Compound  Symmetry  System  Functional  Remark  Result  experimental value
TiSSe  -  sheet, at the lattice parameters of SnSSe  GGA-PBE  doubtful  electron affinity 5.39 eV  -
hexagonal NbW4MoC6  P-6m2, no. 187  -  GGA-PBEsol  -  formation energy -0.24 eV/atom  -
SiCO4  P2  -3.6% biaxial strain in the (010) plane  HSE06@PBE  -  calculated smallest direct gap 8.843 eV  -
trigonal Ta2Nb2CN3  P3m1, no. 156  -  MACE-MPA-0 (machine-learned potential)  -  volume 11.0 Å³/atom  -
hexagonal ScB5N6  P-62m, no. 189  -  rev-vdW-DF2  -  formation energy -1.06 eV/atom  -
ferruccite (NaBF4)  Cmcm  -  GGA-PBEsol  without LO-TO splitting  highest zone-center phonon frequency 1085 cm-1  -
orthorhombic Nb2CuAl  Pmmm, no. 47  +2% (001) biaxial strain, out-of-plane dimension fixed  WC  -  density of states within about 0.2 eV of the Fermi level 0.688 states/eV per atom; mean Fermi velocity 3.680 10⁵ m/s; energy relative to the unstrained cell 13.53 meV/atom; mean in-plane stress, positive in tension 6.640 GPa  -
rhombohedral InSbSe2Te  R3m, no. 160  -  PET-OMat-S+D3(BJ) (machine-learned potential)  without LO-TO splitting  highest zone-center phonon frequency 189 cm-1  -
monoclinic W2MoGeSi5  Cm, no. 8  uniaxially strained by -3% along [010]  GGA-PBE  -  lattice constant a 12.20 Å; lattice constant b 4.454 Å; lattice constant c 4.606 Å; density 9.145 g/cm³; mean distance to the nearest neighbour 2.584 Å; shortest distance from Mo to its first shell of neighbours 2.577 Å  -
tetragonal ordered Ge0.5Sn0.5O  P4mm, no. 99  -  r²SCAN  -  calculated band gap 0.72 eV  -
tetragonal Hf4CN2  I-4m2, no. 119  -2.25% [110] uniaxial strain, lateral dimensions fixed  PET-OMat-S (machine-learned potential)  -  energy relative to the unstrained cell 8.946 meV/atom; uniaxial stress, positive in tension -9.677 GPa  -
W3MoSe5Te3  P3m1  -0.5% biaxial strain in the (0001) plane  GGA-PBE  -  calculated smallest direct gap 0.217 eV  -
monoclinic ordered Si2.5Ge0.5N4  Cc, no. 9  -  HSE06@PBE  -  calculated band gap 5.60 eV  -
tetragonal V2Al  P42/mnm, no. 136  -  PET-OMat-S (machine-learned potential)  -  shear modulus (Hill average) 64.73 GPa; Young's modulus (Hill average) 169.3 GPa; elastic constant C11 251.2 GPa; elastic constant C12 106.2 GPa; elastic constant C13 98.94 GPa; elastic constant C33 216.0 GPa  -
Bi2Te3-type In2Te3  R-3m, no. 166  under biaxial strain of +1.2% in the (0001) plane  PBE+D3(BJ)  -  volume 30.3 Å³/atom  unstrained In2Te3 (F-43m): volume 35.18 Å³/atom (diffraction)
SnCSi  C2/m  -  DFT-LDA  -  bulk modulus 115 GPa  -
α-quartz SiO2  P3221  -  PW91  doubtful: it includes the strain energy of another functional's geometry  energy relative to the P6222 structure -3.58 meV/atom  -
LaPd3B  Pm-3m  at 16 GPa  GGA-PBEsol  -  volume 15.0 Å³/atom  LaPd3B (Pm-3m) at ambient pressure: volume 15.13 Å³/atom (diffraction)
trigonal CaCd2P2  P-3m1, no. 164  under 3 GPa  r²SCAN  -  hole mass (harmonic mean over directions) 0.215 m_e  -
trigonal Al6P5As  P3m1, no. 156  -  PET-OMat-S (machine-learned potential)  -  volume 21.3 Å³/atom  -
trigonal MoReS3Te  P3m1, no. 156  under biaxial strain of -1% in the (0001) plane  PBE+D3(BJ)  -  volume 18.2 Å³/atom  -
rhombohedral B5P3Sb2  R3m, no. 160  -  WC  -  calculated smallest direct gap 1.330 eV  -
Mg2InVO6  Cc  +3% biaxial strain in the (001) plane  GGA-PBE  -  energy relative to the unstrained cell 8.426 meV/atom; mean in-plane stress, positive in tension 3.118 GPa  -
orthorhombic HfNiSi2  Pmn21, no. 31  under biaxial strain of +0.5% in the (001) plane  WC  -  volume 14.0 Å³/atom  -
cubic BaZrO3  Pm-3m, no. 221  uniaxially strained by +2.4% along [111]  PET-MAD-S 1.6 (machine-learned potential)  -  lowest optical phonon at the zone centre (negative if imaginary) 81.32 cm⁻¹  -
orthorhombic ScAlPAs  Pmn21, no. 31  -  GGA-PBEsol  without LO-TO splitting  highest zone-center phonon frequency 407 cm-1  -
zinc-blende ZnS  F-43m, no. 216  shear strain of +2.4% between the [001] and [110] directions  HSE06@PBE  -  calculated smallest direct gap 3.326 eV  unstrained ZnS (cubic, F-43m): band gap 3.8 eV (single crystal)
orthorhombic H2MnFeO4  Pmc21, no. 26  under 4 GPa  SCAN  -  density of states within about 0.4 eV of the Fermi level 0.210 states/eV per atom; spin polarisation near the Fermi level -100 %; largest spin moment on one atom 3.983 μB  -
monoclinic ordered Ga0.5Al0.5As  C2, no. 5  -  GFN1-xTB (tight binding)  -  volume 22.8 Å³/atom  -
rhombohedral B6P  R-3m, no. 166  under 6 GPa  r²SCAN  -  volume 8.5 Å³/atom  -
Mn2Tl5Ge5  Cmcm  -  GGA-PBE  -  lattice constant a 5.414 Å; lattice constant b 17.60 Å; lattice constant c 12.43 Å  -
cubic Li2MoO4  Fd-3m, no. 227  -  HSE06@PBE  -  calculated band gap 5.80 eV  -